Calculated properties

formula & space group & system & experiment & theory & remark & result \\
\hline
Cs2NiO2 & I4/mmm & - & - & r²SCAN+U & - & bulk modulus K 26 GPa \\
IrRhCa & Imma & (013) facet & - & r²SCAN & - & electron work function 3.66 eV \\
SrCu10O6 & C222 & - & - & Boltzmann equation in r²SCAN+U & - & relative coherence contribution to the lattice thermal conductivity at 300 K (r2SCAN+U) 21 %; ratio of maximum to minimum directional lattice thermal conductivity at 300 K from the Boltzmann transport equation with r2SCAN+U 1.87; minimum over directions of the lattice thermal conductivity κ$_l$ at 300 K from Boltzmann transport using r2SCAN with a Hubbard U correction 1.00 W/m-K; mean phonon Γ/ω (r2SCAN+U, 300 K) 3.6 %; average lattice thermal conductivity at 300 K from the Boltzmann transport equation with r2SCAN+U 1.52 W/m-K \\
tiemannite (mercury selenide) & - & - & bulk modulus 51.7 GPa (zincblende) & r²SCAN+rVV10 & - & bulk modulus K 53 GPa \\
ordered In$_{0.75}$Al$_{0.25}$P & P-43m & - & In0.75Al0.25P (alloy, P63mc): band gap 2.05 eV (nanostructure, 300 K, cathodoluminescence) & HSE06 & - & theoretical min. direct gap 2.02 eV \\
Fe8Co3Au & P4/mmm & - & - & r²SCAN & the magnetic order is undecided & magnetic moment per atom 0.00 μB/atom \\
scheelite-type barium molybdate & I4$_1$/a & - & optical gap 4.43 eV (at an unstated temperature, by optical absorption, on a single crystal) & DD-r²SCANH with spin-orbit coupling & - & theoretical band gap E$_g$ 7.05 eV \\
clinopyroxene ZnSiO3 & C2/c & - & - & r²SCAN & without LO-TO splitting & highest optical phonon frequency at Γ 1066 cm-1 \\
Pt$_3$V & P6$_3$/mmc & (10-10) facet & - & r²SCAN & - & surface energy γ 1.99 J/m2 \\
epsilon-tetramanganese nitride & - & - & saturation moment per atom 0.2 μB & r²SCAN & - & magnetic moment per atom 1.16 μB/atom \\
SrSb2Te6Se4 & C2221 & - & - & HSEsol & - & magnetic moment per atom 0.00 μB/atom \\
Al$_3$CsTe$_5$ & P2$_1$/c & - & - & r²SCAN+rVV10 & - & formation energy -0.74 eV per atom \\
In$_2$HgSe$_2$ & P-6m2 & - & - & r²SCAN & - & formation energy -0.51 eV per atom \\
Ru4AlSi3 & Im-3m & (110) surface & - & r²SCAN & - & surface energy γ 2.03 J/m2 \\
ordered Ge$_{0.75}$Si$_{0.25}$ & I-42d & (102) facet & - & r²SCAN & - & surface energy γ 1.32 J/m2 \\
chromium nitride (CrN) & P-6m2 & - & CrN (Pnma): bulk modulus 243 GPa (zero-pressure modulus from compression) & r²SCAN & - & bulk modulus K 229 GPa \\